MACE-MPA-0 (machine-learned potential) gives tetragonal SiGe (I4̄m2, #119) a formation energy of 0.01 eV per atom. PET-OMAD-S+D3(BJ) (machine-learned potential) predicts that monoclinic Y₂GaInN₄ (Cm, #8) (remark: without LO-TO splitting) has an ω_max(Γ) of 609 cm-1. GGA-PBEsol gives cubic In₄Sb₃P (P4̄3m, #215) (uniaxial [110] strain of +1.5%) a lowest zone-center optical phonon frequency (negative if imaginary) of 40.64 cm-1. GGA-PBE gives Heusler LiIrGa₂ a mean atomic volume of 14.2 Å3/atom. Experiment gives LiIrGa2 (Fm-3m) a volume of 13.53 Å³/atom (diffraction). PBE+D3(BJ) gives trigonal Ga₂AlP₂N (P3m1, #156) (biaxially strained by -1% in the (112̄0) plane) an energy relative to the unstrained structure of 2.211 meV atom⁻¹ and a mean in-plane stress σ∥ (positive = tensile) of -2.058 GPa. GGA-PBEsol predicts that monoclinic Pt₂GeSi (P2₁/m, #11) has a near-Fermi-level density of states (DOS, window half-width ≈ 0.2 eV) of 0.247 states/eV per atom. GGA-PBEsol gives CaF2-type NiSi₂ a near-Fermi-level density of states (DOS, window half-width ≈ 0.2 eV) of 0.298 states/eV per atom, a mean Fermi velocity ⟨vF⟩ of 6.609 10⁵ m/s, a modulus of rigidity (Hill average) of 51.73 GPa, an E_Hill of 140.0 GPa, a C11 of 198.9 GPa and a C12 of 138.8 GPa. GGA-PBEsol gives Al3PAs2 (Imm2) an orientationally averaged effective hole mass (harmonic average) of 0.271 m0, a modulus of rigidity (Hill average) of 41.45 GPa, an E_Hill of 105.4 GPa, a VRH Poisson's ratio of 0.272 and a Vickers hardness (empirical model) of 6.259 GPa. GGA-PBEsol predicts that tetragonal Sn₂ZrHfO₆ (P4/mmm, #123) (remark: doubtful) has a conduction-band effective mass of 0.25 m0. GGA-PBE predicts that a sheet of SnO has a valence band maximum below the vacuum level of 5.39 eV. HSE06@PBE predicts that monoclinic In₄Ga₄SSe₇ (Pm, #6) (uniaxial ε_[010] = +2.4%, ε⊥ = 0) has a computed direct band gap of 0.993 eV. HSEsol predicts that 2H-CuGaO₂ has a computed direct band gap of 3.770 eV. As measured, CuGaO2 (Pna21) has an optical gap of 1.47 eV (at an unstated temperature, by diffuse reflectance, on a powder).